First-principles data

Formula  Symmetry  Theory  Volume [Å³ per atom]  experiment
HgTe  P63/mmc  PBEsol  33  HgTe (F-43m): volume = 34.01 Å³/atom (diffraction)